Simulation summary

Task: estimate the LDA result for LuAuSSe [R-3m].
Answer: mean atomic volume 21.0 Å³ per atom

Task: estimate the r²SCAN+SOC result for WNb2Al9 [Fmmm].
Answer: mean atomic volume 15.4 Å³ per atom

Task: estimate the OFR2 result for Ga2TeSe [P4mm].
Answer: mean atomic volume 23.1 Å³ per atom

Task: estimate the PBEsol result for Ge3Pb11 [R3m].
Answer: mean atomic volume 37.0 Å³ per atom

Task: estimate the GAM result for nickel monoaluminide [Imma] (remark: doubtful: it relaxed to a cell whose proportions differ from the given one's by over 8%).
Answer: mean atomic volume 12.2 Å³ per atom
As measured, NiAl (Pm-3m) has a volume of 11.96 Å³/atom (diffraction).

Q: What does PET-OMat-S (machine-learned potential) give for potassium azide [R-3m]?
A: The mean atomic volume is 21.3 Å³ per atom.
Experiment gives KN3 (I4/mcm) a volume of 16.62 Å³/atom (diffraction).

Q: What does r2SCAN give for PbGaAlS4 [P4/nbm]?
A: The mean atomic volume is 23.5 Å³ per atom.

Task: estimate the PBEsol result for Cr3N [P6322] (-1.5% biaxial strain in the (0001) plane).
Answer: mean atomic volume 9.7 Å³ per atom

Q: What does PET-OMat-S (machine-learned potential) give for IrCu2 [C2/m]?
A: The mean atomic volume is 12.9 Å³ per atom.

Task: estimate the BEEF-vdW result for Ca2Pd4SiGeSb2 [Amm2].
Answer: mean atomic volume 21.3 Å³ per atom

Task: estimate the r2SCAN result for AlScIn2N4 [Cmmm].
Answer: mean atomic volume 11.3 Å³ per atom

Task: estimate the PBEsol result for Mg2GeSe4 [I-42m].
Answer: mean atomic volume 27.1 Å³ per atom

Task: estimate the PET-OMat-S (machine-learned potential) result for Pt5Ag [P4/mmm].
Answer: mean atomic volume 15.9 Å³ per atom

Task: estimate the r2SCAN result for MnScAlS2Se2 [P1].
Answer: mean atomic volume 25.8 Å³ per atom

Task: estimate the AM05 result for HfTi2Ag2NiAl3 [Amm2].
Answer: mean atomic volume 15.9 Å³ per atom

Task: estimate the PET-MAD-S 1.6 (machine-learned potential) result for Ca2RuZn3 [R-3m].
Answer: mean atomic volume 18.4 Å³ per atom

Q: What does rVV10 give for Eu2GaAl [R3m]?
A: The mean atomic volume is 28.4 Å³ per atom.

Q: What does r2SCAN give for Cu2SnSb [R3m]?
A: The mean atomic volume is 19.9 Å³ per atom.

Q: What does HSE12 give for KNa2As [Fm-3m]?
A: The mean atomic volume is 24.7 Å³ per atom.

Task: estimate the rev-vdW-DF2 result for LuIrSi3 [I4mm].
Answer: mean atomic volume 16.8 Å³ per atom

Q: What does r2SCAN give for HfTa4Mo [P-1]?
A: The mean atomic volume is 18.2 Å³ per atom.

Task: estimate the r2SCAN result for VW4 [R-3m].
Answer: mean atomic volume 15.4 Å³ per atom

Task: estimate the MACE-MPA-0 (machine-learned potential) result for MgZn3Se4 [Pm].
Answer: mean atomic volume 24.6 Å³ per atom

Task: estimate the r2SCAN result for Co2Zn2Ge [P-3m1] (-1.6% uniaxial strain along [11-20]).
Answer: mean atomic volume 13.2 Å³ per atom

Task: estimate the r²SCAN+D3(BJ)-ATM result for InGaB2N4 [Amm2] (+1.2% uniaxial strain along [010]).
Answer: mean atomic volume 9.3 Å³ per atom

Q: What does PET-OMAD-S (machine-learned potential) give for rhodium monoboride [P63/mmc]?
A: The mean atomic volume is 9.9 Å³ per atom.

Q: What does rVV10 give for InSb3STe5 [Cm]?
A: The mean atomic volume is 32.4 Å³ per atom.

Task: estimate the r2SCAN result for BeZn3TeS3 [Cm].
Answer: mean atomic volume 20.1 Å³ per atom

Q: What does r²SCAN+D3(BJ) give for Ti3PtSe8 [P-3m1]?
A: The mean atomic volume is 21.9 Å³ per atom.

Q: What does PBEsol give for WRh2Al [P4/mmm]?
A: The mean atomic volume is 13.8 Å³ per atom.

Q: What does HSE06 give for TaPt3 [Pm-3m]?
A: The mean atomic volume is 15.5 Å³ per atom.
Experimentally, TaPt3 (Pmmn) has a volume of 15.39 Å³/atom (diffraction).

Q: What does HSE06 give for BaPdAu2 [R-3m]?
A: The mean atomic volume is 26.0 Å³ per atom.